Calculated properties

With r2SCAN+U, we obtain for tetragonal Ti₁₅SiO₃₂ in I-4m2, no. 119 a rigidity modulus of 65 GPa and an elastic modulus of 176 GPa. Calculations on rhombohedral La₄Ru₁₅SbAs₄₅Te₃ in R3, no. 146 with r2SCAN yield a D_calc of 7.61 g/cc, an E_coh per atom of 4.15 eV atom⁻¹ and a density of states at the Fermi level of 0.104 per eV per atom. Calculations on hexagonal YMn₃SnB in P6/mmm, no. 191 with r2SCAN yield a mean atomic volume of 15.7 Å³ per atom. Calculations on Al2O3 in C2/c with r2SCAN yield an E_f of -3.28 eV atom⁻¹. In experiments on Al2O3 (α, R-3c), the formation enthalpy is -1669.8 kJ/mol (298 K). With HSE06, we obtain for monoclinic SrSn₃F₁₂ in C2, no. 5 a calculated bandgap energy of 5.00 eV. Calculations on tetragonal La₃O in I4/mmm, no. 139 (nonmagnetic calculation) with r2SCAN yield an E_f of -1.48 eV atom⁻¹. With r2SCAN, we obtain for orthorhombic Hf₃Co₂CuInSb₂ (110) in Imm2, no. 44 (nonmagnetic calculation) a surface energy of 2.00 J/m2. With r2SCAN, we obtain for the (101) surface of Ba4Ga8Ge15 in I-42m (remark: may be polar) a surface energy of 0.94 J/m2. Calculations on CsNaLiAlO3 in Cc with r2SCAN yield a mean atomic volume of 15.1 Å³ per atom. Calculations on rhombohedral HgOS in R-3m, no. 166 with r2SCAN+rVV10 yield a net magnetic moment μ of 0.00 μB/atom. With r2SCAN+rVV10, we obtain for cubic Mg₂Sn₃Se₆S₂ in P2₁3, no. 198 a net magnetic moment μ of 0.00 μB/atom. With r2SCAN, we obtain for orthorhombic Sr₂NiO₄ in Cmce, no. 64 an E_f of -2.19 eV atom⁻¹. With HSEsol, we obtain for cubic MgHg₃S₄ in P-43m, no. 215 an E_f of -0.59 eV atom⁻¹. Calculations on V9CoAl2 in P-3c1 with r2SCAN yield an E_f of -0.16 eV atom⁻¹. With r2SCAN, we obtain for cubic Zr₇As₈ (100) in Fm-3m, no. 225 a surface energy of 0.72 J/m2. Calculations on rhombohedral MnCo₄Al₅ (10-17) in R-3m, no. 166 with r2SCAN yield a surface energy of 2.24 J/m2. With r2SCAN, we obtain for tetragonal Pd₉Zn₈Si₂ in P4/mmm, no. 123 a D_calc of 9.48 g/cc, a signed distance to the hull of all other phases (positive above) of 25 meV/atom, an E_coh per atom of 3.58 eV atom⁻¹ and a density of states at the Fermi level of 0.26 per eV per atom. With PBEsol, we obtain for monoclinic Ti₃Al₇ in C2/m, no. 12 a mean atomic volume of 15.5 Å³ per atom. Calculations on tetragonal SrGeAs₂ in I-42d, no. 122 (nonmagnetic calculation) with HSE06 yield a mean atomic volume of 26.9 Å³ per atom. With the study of adsorption in HSE06+D4 (starting from r2SCAN's structures), we obtain for monoclinic GaVF₅ (10-1) in C2/c, no. 15 (slab: large) a ΔE_ads of H (HSE06-D4) of 0.43 eV. With r2SCAN, we obtain for monoclinic Ba₃Nb₂O₇(O₂) in Cm, no. 8 a mean atomic volume of 16.1 Å³ per atom. Calculations on orthorhombic Sc₃CoSb₂ in Pnma, no. 62 with r2SCAN yield a D_calc of 5.69 g/cc, a signed distance to the hull of all other phases (positive above) of 55 meV/atom, an E_coh per atom of 4.46 eV atom⁻¹ and a density of states at the Fermi level of 0.45 per eV per atom. With a learned potential, on a structure that the potential relaxed and DFT didn't, we obtain for monoclinic Cu₄O₅ in C2/m, no. 12 a MLIP-relaxed volume (no DFT relaxation) of 10.41 Å³ per atom, a MLIP formation energy (MLIP-relaxed structure, no DFT relaxation) of -0.550 eV atom⁻¹ and a ML-potential decomposition energy (negative if stable, structure relaxed by the potential and not by DFT) of 135 meV/atom. Calculations on tetragonal Pb₉TiO₁₁ (001) in P4, no. 75 with r2SCAN+rVV10 yield a surface energy of 0.20 J/m2. Calculations on 1T-HfTe₂ with r2SCAN+D4 yield a D_calc of 7.62 g/cc, a signed distance to the hull of all other phases (positive above) of -133 meV/atom and a density of states at the Fermi level of 0.10 per eV per atom. Calculations on monoclinic ZrTiO₄ in P2/c, no. 13 with r2SCAN yield an E_f of -3.48 eV atom⁻¹. Experimentally, ZrTiO4 (alloy, Pbcn) has a formation enthalpy of -2024 kJ/mol (298 K, oxide-melt solution calorimetry). Calculations on Ba23Sr6CuO30 in P1 with PBE0 yield a calculated bandgap energy of 3.51 eV. With LDA against the same mixture relaxed again, we obtain for monoclinic AgAl₄O₇ in C2/m, no. 12 (compare: mixture) a formation energy with respect to competing phases (LDA) of 88 meV/atom. Calculations on orthorhombic CsAs₂S₃ in Pmmn, no. 59 with r2SCAN+rVV10 yield a net magnetic moment μ of 0.00 μB/atom. Calculations on orthorhombic CuScO₃ (210) in Pnma, no. 62 with r2SCAN yield a surface energy of 1.56 J/m2. Calculations on KNb8P4Se8 in P-6m2 with r2SCAN+rVV10 yield a calculated bandgap energy of 0.00 eV. With r2SCAN, we obtain for UReB4 in Pmmm a mean atomic volume of 10.9 Å³ per atom.